Calculated properties

According to PBE, the (100) face of AgLi₂F₆ (P4₂/mnm) (d_slab = 7.1 Å) has a work function Φ of 8.72 eV.

At the PBE level, the (110) face of CdO (cadmium monoxide) (F4̄3m) (d_slab = 14.2 Å) shows a CBM depth below vacuum of 5.35 eV.

According to LDA, Ni₃CoGe₂Si₂ (Pm) (remark: doubtful: it includes the strain energy of another functional's geometry) has an E_form of -0.46 eV atom⁻¹.

According to PBEsol, a film, in (001) orientation, of NiGe (nickel monogermanide) (approx. thickness 9 Å, Al instead of the outermost Ge) has an avg. NN distance r_NN of 2.323 Å, a thickness excluding van der Waals radii of 7.068 Å and a minimum distance d_min from a substitution site to any atom in the rest of the slab of 2.318 Å.

At the SevenNet-0 (machine-learned potential) level, the (001) face of cotunnite hafnium(IV) oxide (Pnma) (d_slab = 13.0 Å) shows a surface energy σ of 0.88 J/m^2.

According to HSE06@PBE, a two-dimensional crystal of 2H-gallium monosulfide (2-layer slab) has a CBM depth below vacuum of 3.64 eV.

At the PBEsol level, a neutral Fe-on-Co antisite (Fe_Co) in Fe₈NiCo₃ (Pm3̄m) (24-atom supercell) shows a near-Fermi-level density of states (DOS, window half-width ≈ 0.4 eV) of 0.979 states/eV per atom, a near-E_F spin polarization of -40.28 %, a total magnetization of the cell of 54.22 Bohr magnetons and a maximum spin magnetic moment on a single atom of 2.704 Bohr magnetons.

According to PBEsol, Ga2NP (R3m) has a cell volume per atom of 15.6 A^3/atom.

At the LDA level, a two-dimensional crystal of Sn₂SiGeSe₆S₂ shows a CBM depth below vacuum of 5.86 eV.

At the PBEsol level, a neutral O interstitial defect (Oᵢ) in B8 magnesium telluride (48-atom supercell) shows a theoretical maximum bandgap in the neighbourhood of the Fermi energy of 1.144 eV and a theoretical gap between the highest occupied and lowest unoccupied levels of 1.144 eV. When undoped MgTe (F-43m) is measured, the band gap is 3.6 eV.

According to HSE06@PBE, Zn₂MgO₃ (P31m) has a theoretical band gap of 3.31 eV. Experiment gives Zn2MgO3 (alloy, P63mc) a band gap of 3.99 eV (film, optical transmission).

According to LDA, the (010) face of LiNa₅C₆ (Imm2) (d_slab = 12.1 Å) has a theoretical minimum direct band gap of 3.308 eV.

At the r2SCAN+rVV10 level, the (100) surface of epsilon-Ag3Sn (Pmmn) (9.8 Å film) shows a near-Fermi-level density of states (DOS, window half-width ≈ 0.2 eV) of 0.252 states/eV per atom.

According to SevenNet-l3i5+D3(BJ) (machine-learned potential), the (001) face of cristobalite-type germanium(IV) oxide (P4₁2₁2) (d_slab = 5.5 Å) has a surface energy σ of 1.58 J/m^2.

At the r2SCAN+rVV10 level, SnGe (Imm2) shows a near-Fermi-level density of states (DOS, window half-width ≈ 0.4 eV) of 0.075 states/eV per atom.

At the PET-OMat-S (machine-learned potential) level, Ni₂LaSiGe (Fmm2) shows an E_mix (ref. LaNi₂Ge₂ and LaNi₂Si₂, both I4/mmm) of -0.338 meV atom⁻¹.

At the EAM (force field) level, the (112̄0) face of Co₂Fe (P6̄m2) (d_slab = 4.9 Å) shows a surface energy σ of 2.11 J/m^2.

At the PBE level, a neutral Sb-on-Se antisite (Sb_Se) in a sheet of Sb₂SeTe₂ (35-atom supercell) (remark: doubtful: the moment doesn't fit the electron count, so bands are partly filled on this k-mesh) shows a total magnetization of the cell of 0.709 Bohr magnetons and a maximum spin magnetic moment on a single atom of 0.035 Bohr magnetons.

At the PBE level, SnGeSi₄O₁₂ (C222) (remark: doubtful: the cell and its end members may not have kept one structure) shows an E_mix (ref. GeSi₂O₆ and SnSi₂O₆, both C222) of 4.165 meV atom⁻¹.

According to r2SCAN+D3(BJ), a N atom occupying an O lattice site (N_O) (site 1 of 3) in AlInO₃ (R3m) (doped with 8.33% nitrogen) has a total magnetization of the cell of 1 Bohr magnetons and a maximum spin magnetic moment on a single atom of 0.240 Bohr magnetons.

According to r2SCAN, CsCl-type ruthenium monoaluminide has an E_form of -0.73 eV atom⁻¹. Experiment gives RuAl (Pm-3m) a formation enthalpy of -124.1 kJ/mol (powder, direct synthesis calorimetry).

At the r2SCAN level, a two-dimensional crystal of Pb₃SnO₄ (I4mm) (1-layer) (remark: doubtful) shows a CBM depth below vacuum of 2.37 eV.

At the AM05 level, a P atom occupying a Se lattice site (P_Se) in B₂CSe (R3m) (1/7 substitution) (remark: doubtful: the moment doesn't fit the electron count, so bands are partly filled on this k-mesh) shows a total magnetization of the cell of 0.556 Bohr magnetons and a maximum spin magnetic moment on a single atom of 0.035 Bohr magnetons.

At the BLYP level, a Te atom occupying an As lattice site (Te_As) (next to 1 Ga and 3 In) in Ga₂InAs₂Sb (P3m1) (doped with 12.5% tellurium) shows a near-Fermi-level density of states (DOS, window half-width ≈ 0.4 eV) of 0.124 states/eV per atom.